Calculated properties

| Crystal | Space group | System | Functional | Remark | Cell volume per atom [A^3/atom] | measured |
|---|---|---|---|---|---|---|
| Ag3Mg2BiO6 | C2/m | - | DFT-LDA | - | 13 | - |
| Ba1 O8 Si2 Sr2 Zn1 | P-3m1 | (11-20) in-plane biaxial strain of -0.75% | PET-OMat-S+D3(BJ) (machine-learned potential) | - | 13 | - |
| Ag4TeS7 | P1 | - | r2SCAN meta-GGA | - | 23 | - |
| Ti3Co6Ni2Pt | C2/m | - | GGA-PBEsol | - | 12 | - |
| Sc1 Sr2 | R-3m | - | HSE06 hybrid DFT | - | 43 | - |
| Co1 N2 W1 | P6_3mc | - | DFT-LDA | not the ground state; doubtful | 10 | - |
| Al3 Cu2 Ga1 | P-4m2 | - | r2SCAN meta-GGA | - | 16 | - |
| Ag1 I2 Tl1 | I4/mcm | P = 4 GPa | PET-OMat-S (machine-learned potential) | - | 30 | Ag1 I2 Tl1 (I4/mcm) at ambient pressure: volume 33.30 Å³/atom (diffraction) |
| YBrCl2 | P1 | - | DFT-LDA | - | 29 | - |
| P4 Re1 Ta1 W2 | C2 | - | r2SCAN meta-GGA | - | 15 | - |
| Ba4Ca3ScSb4 | I-42m | - | HSE06 hybrid DFT | - | 36 | - |
| Ag2 Cd1 Ge1 S2 Se2 | Fmm2 | - | WC | - | 24 | - |
| Al1 Na3 P2 | Ibam | - | r2SCAN+D3(BJ)-ATM | - | 22 | volume 22.63 Å³/atom (diffraction) |
| pyrite-type PtO2 | - | - | HISS | - | 10 | - |
| beta-MoGe2 | - | uniaxially strained by -3.6% along [100] | DFT-LDA | - | 14 | unstrained MoGe2 (Pnma): volume 15.65 Å³/atom (diffraction) |
| Ir2 Ru1 | Immm | - | r2SCAN meta-GGA | - | 14 | - |
| La1 O4 Ta1 | C2/m | - | GGA-PBEsol | - | 16 | La1 O4 Ta1 (Cmc21): volume 13.63 Å³/atom (diffraction) |
| Ta3 Te1 | Pm-3n | - | HSE06 hybrid DFT | - | 18 | - |
| AlGaSb2 | R3m | 4 + 4 superlattice | DFT-LDA | - | 28 | - |
| YCuGe | P63mc | - | BEEF-vdW | - | 19 | - |
| Cd1 Mg1 Te2 | Cm | - | GGA-PBEsol | - | 34 | - |
| Hf1 N6 Ru4 V1 | P3m1 | - | r2SCAN meta-GGA | - | 10 | - |
| Pd2Au3In3 | P-62m | - | r2SCAN meta-GGA | - | 18 | - |
| Cs3AgF6 | P-1 | at 4 GPa | r2SCAN meta-GGA | doubtful: the cells may be in different spin or electronic states, so their differences needn't come from the stated change | 20 | - |